DFT results

1. Pt3Ni3Sb2 (space group P-4m2): GGA-PBE density of electronic states g(E) within roughly 0.2 eV on either side of the Fermi level 0.880 states/eV per atom
2. MoRu (space group P-6m2), at 2.5 GPa: rev-vdW-DF2 density of electronic states g(E) within roughly 0.2 eV on either side of the Fermi level 0.918 states/eV per atom, avg. Fermi velocity vF 5.083 10⁵ m/s
3. CaGeCO (space group P3m1, no. 156): GGA-PBE density of electronic states g(E) within roughly 0.2 eV on either side of the Fermi level 0.986 states/eV per atom, avg. Fermi velocity vF 1.680 10⁵ m/s
4. ZrCo3P2 (space group P6/mmm): GGA-PBE density of electronic states g(E) within roughly 0.2 eV on either side of the Fermi level 0.877 states/eV per atom, spin polarisation in the vicinity of the Fermi level 30.87 %, maximum spin magnetic moment on a single atom 0.302 Bohr magnetons
5. cubic perovskite SrRuO3: vdW-DF-cx (remark: not the ground state) density of electronic states g(E) within roughly 0.2 eV on either side of the Fermi level 0.565 states/eV per atom, spin polarisation in the vicinity of the Fermi level 6.47 %, maximum spin magnetic moment on a single atom 1.117 Bohr magnetons; vs experimental value: SrRuO3 (Pnma): ordered moment 1.4 μB (for Ru, neutron powder diffraction)
6. BaSrMgReO6 (space group F-43m, no. 216), uniaxial [001] strain of +1.5%, laterally clamped: PW91 density of electronic states g(E) within roughly 0.2 eV on either side of the Fermi level 0.393 states/eV per atom, spin polarisation in the vicinity of the Fermi level 79.54 %, maximum spin magnetic moment on a single atom 0.666 Bohr magnetons
7. LaIr3Si2 (space group P6/mmm, no. 191), biaxially strained by -3% in the (0001) plane: GGA-PBE (remark: doubtful) density of electronic states g(E) within roughly 0.2 eV on either side of the Fermi level 0.367 states/eV per atom
8. Cu5Sn3 (space group P-6m2, no. 187), in the unit cell of Cu5Co3: GGA-PBE density of electronic states g(E) within roughly 0.2 eV on either side of the Fermi level 0.269 states/eV per atom
9. TiMoS4 (space group P-6m2, no. 187), biaxially strained by -1.5% in the (0001) plane: PBE+D3(BJ) (remark: doubtful) density of electronic states g(E) within roughly 0.2 eV on either side of the Fermi level 0.177 states/eV per atom
10. LiIn (space group Pm-3m, no. 221): PBEsol+SOC (remark: doubtful) density of electronic states g(E) within roughly 0.2 eV on either side of the Fermi level 0.294 states/eV per atom, avg. Fermi velocity vF 12.12 10⁵ m/s
11. RuNiAl2 (space group P4/mmm): GGA-PBE density of electronic states g(E) within roughly 0.2 eV on either side of the Fermi level 0.351 states/eV per atom, avg. Fermi velocity vF 5.280 10⁵ m/s
12. MoNb (space group P4/mmm, no. 123), in the unit cell of MoNi: r2SCAN+rVV10 (remark: doubtful) density of electronic states g(E) within roughly 0.2 eV on either side of the Fermi level 1.204 states/eV per atom